First-principles data

We ran PBEsol on Si-III and found that its average volume per atom is 18.0 Å³ per atom. In experiments on Si (Ia-3), the volume is 18.26 Å³/atom (diffraction).
When CdMg7S5Se3 (P3m1) is calculated with sX-LDA, the calculated minimum direct band gap is 2.826 eV.
We ran HSE06 on tetragonal Sn2Co2Sr (I4/mmm, #139) and found that its calculated band gap is 0.00 eV.
We ran PET-OMAD-S (machine-learned potential) on BeZn3Te4 (P-4m2) and found that its ΔEf is -0.38 eV atom⁻¹.
We ran PBEsol+SOC on hexagonal Pt5Ca (P6/mmm, #191) and found that its D(E) averaged from about 0.2 eV below to about 0.2 eV above EF is 0.613 states/eV per atom.
We ran EV93 on tetragonal ThHfF8 (I-4m2, #119) and found that its relative permittivity εr (electronic contribution, averaged over directions) is 2.480, its mean long-wavelength refractive index is 1.575 and its linear birefringence (e-ray index minus o-ray index) is -0.099.
We ran vdW-DF3-opt1 on Ba2AgP (R-3m) and found that its harmonic mean of the directional hole effective masses is 1.042 mₑ.
When tetragonal CdZn2LaMg (I-4m2, #119) is calculated with HISS, the D(E) averaged from about 0.2 eV below to about 0.2 eV above EF is 0.592 states/eV per atom.
We ran HSE06 on monoclinic LiO8 (Cm, #8) (at 1.5 GPa) (remark: doubtful: it relaxed to a cell whose proportions differ from the given one's by over 8%) and found that its lowest zone-center optical phonon frequency (negative if imaginary) is 51.38 cm^-1.
When monoclinic TlHSe (Pm, #6) is calculated with r2SCAN+rVV10, the lowest zone-center optical phonon frequency (negative if imaginary) is 46.93 cm^-1.
When monoclinic CuCl3 (C2/m, #12) is calculated with r2SCAN+D3(BJ) (remark: not the ground state), the ρ_calc is 3.232 g/cm3, the average nearest-neighbour interatomic distance is 2.329 angstrom, the lattice parameter a is 5.947 angstrom, the b-axis length is 10.28 angstrom, the lattice parameter c is 6.005 angstrom and the β (conventional cell) is 108.1 degrees.
When AlAs is calculated with MS2, the average volume per atom is 23.0 Å³ per atom. Experimentally, it has a volume of 22.67 Å³/atom (diffraction).
When monoclinic NaK2N9 (C2/m, #12) is calculated with PBEsol, the longitudinal acoustic velocity (polycrystalline average) is 3.927 km s⁻¹, the vt (polycrystal) is 1.727 km s⁻¹ and the Debye temperature from elastic constants is 221.2 K.
When orthorhombic AuPdZr4 (Cmmm, #65) is calculated with optPBE-vdW, the calculated band gap is 0.00 eV.
We ran PBEsol on BaSrAuP (F-43m) and found that its ΔEf is -0.87 eV atom⁻¹.
We ran r2SCAN on tetragonal Bi2GaAu3 (I4/mmm, #139) (remark: without LO-TO splitting) and found that its top zone-centre optical mode is 191 cm^-1.
We ran PBEsol on tetragonal AlGaBaTe4 (P4/nbm, #125) and found that its C13 is 14.83 GPa, its C33 is 59.83 GPa, its C44 is 14.53 GPa, its Poisson's ratio (Voigt–Reuss–Hill average) is 0.260, its longitudinal acoustic velocity (polycrystalline average) is 2.889 km s⁻¹ and its vt (polycrystal) is 1.646 km s⁻¹.
When RbC2N2Br (C2/m) (-1.5% biaxial strain in the (001) plane) is calculated with GW (G0W0 from HSE06), the calculated band gap is 8.61 eV.
When hexagonal perovskite Ta4Ba5O15 (+1.6% uniaxial strain along [1-100], other dimensions held) is calculated with PBEsol, the lowest zone-center optical phonon frequency (negative if imaginary) is 55.57 cm^-1.
We ran PBEsol on post-perovskite MgGeO3 (Cmcm, #63) (+1% biaxial strain in the (100) plane, other dimensions held) (remark: without LO-TO splitting) and found that its top zone-centre optical mode is 701 cm^-1. In the lab, unstrained MgGeO3 (R-3) shows a highest zone-centre phonon of 722 cm⁻¹ (powder, Raman and infrared spectroscopy).
When trigonal PbCd3S3Te (P3m1, #156) is calculated with PBEsol (remark: without LO-TO splitting), the top zone-centre optical mode is 288 cm^-1.
When rhombohedral AuBa2O2F (R-3m, #166) is calculated with PBEsol, the C33 is 43.27 GPa, the C44 is 10.91 GPa, the Poisson's ratio (Voigt–Reuss–Hill average) is 0.393, the longitudinal acoustic velocity (polycrystalline average) is 3.078 km s⁻¹, the vt (polycrystal) is 1.293 km s⁻¹ and the Debye temperature from elastic constants is 155.8 K.
When cubic GaFeMn2 (F-43m, #216) (-1% biaxial strain in the (001) plane) is calculated with r2SCAN, the lowest zone-center optical phonon frequency (negative if imaginary) is 193.1 cm^-1.
When 2H-NiBaO3 is calculated with r2SCAN, the average volume per atom is 13.2 Å³ per atom. Experimentally, it has a volume of 13.20 Å³/atom (diffraction).
When tetragonal Ac2SeSBr2 (P-4m2, #115) (+1.5% biaxial strain in the (001) plane) is calculated with r2SCAN+D3(BJ), the calculated band gap is 3.33 eV.
We ran B3LYP on orthorhombic PtRb2Se2 (Immm, #71) (+2.4% biaxial strain in the (100) plane) (remark: without LO-TO splitting) and found that its top zone-centre optical mode is 202 cm^-1.
When chalcopyrite BeSiAs2 (I-42d) is calculated with GW (G0W0 from PBEsol), the calculated band gap is 1.54 eV.
When tetragonal Ru2LaMgGe2 (P4mm, #99) is calculated with r2SCAN+rVV10, the average volume per atom is 19.8 Å³ per atom.
When trigonal ZnSrLiF6 (P312, #149) (+0.75% biaxial strain in the (0001) plane) is calculated with r2SCAN, the D(E) averaged from about 0.2 eV below to about 0.2 eV above EF is 1.044 states/eV per atom, the strain energy per atom is 0.418 meV atom⁻¹ and the mean in-plane stress σ∥ (positive = tensile) is 0.619 GPa.
We ran GFN1-xTB (tight binding) on tetragonal PtS (P42/mmc, #131) (remark: doubtful: it relaxed to a cell whose proportions differ from the given one's by over 8%) and found that its lowest zone-center optical phonon frequency (negative if imaginary) is 75.98 cm^-1.
We ran HISS on rhombohedral SrAg4As2 (R-3m, #166) and found that its D(E) averaged from about 0.2 eV below to about 0.2 eV above EF is 0.026 states/eV per atom.
We ran r2SCAN on rhombohedral Sc3C (R-3c, #167) (remark: doubtful) and found that its ρ(300 K) is 317.1 μΩ cm.